Debye temperature: calculated and measured

B1 LiBr. Calculations give 259.7 K with PBE, 296.9 K with LDA, 279.3 K with PBEsol, 233.2 K with RPBE and 278.7 K with r2SCAN. Experiment gives 248 K (from elastic constants) and 246.8 K (rock salt, from elastic constants).

alpha-NbO2. Calculations give 548 K with PBEsol, 548 K with PBE, 545 K with LDA, 602.6 K with HSE06 and 578 K with r2SCAN. Measurements give 597.1 K (tetragonal, 298 K, from elastic constants, Hill average from single-crystal constants, ultrasonic pulse), 596 K (low-temperature phase (distorted rutile), from elastic constants), 591 K (single crystal, 295 K, from elastic constants, ultrasonic pulse transit times) and 594.8 K (tetragonal, 296 K, from elastic constants, Hill average of measured single-crystal constants).

InSb-I. Calculations give 211 K with PBE0, 190 K with PBE, 193.6 K with PBEsol, 186.1 K with optB86b-vdW and 200 K with LDA. Measurements give 202 K.

post-perovskite CaRhO3. Calculations give 573 K with r2SCAN. Experiment gives 524 K (calorimetric, heat capacity).

C14 LuRu2. Calculations give 261 K with r2SCAN. In the lab it is 250 K (calorimetric, T³ term of the low-temperature heat capacity).

Nb2Se3 (P21/m). Calculations give 289.2 K with PET-OMAD-S (machine-learned potential), 331.4 K with PBEsol and 307 K with r2SCAN. Measurements give 223 K (monoclinic, Mo2S3 type, single crystal, calorimetric, relaxation calorimetry).

BaMn2Sb2 (I4/mmm). Calculations give 203 K with HSE06, 208 K with PBEsol, 203 K with r2SCAN, 198 K with PBE and 209 K with LDA. Measurements give 207 K (tetragonal ThCr2Si2-type, calorimetric, PPMS calorimetry).

Ca2RuO4 (Pbca). Calculations give 476 K with r2SCAN. Experiment gives 400 K (orthorhombic S-Pbca layered perovskite, single crystal, calorimetric, relaxation calorimetry).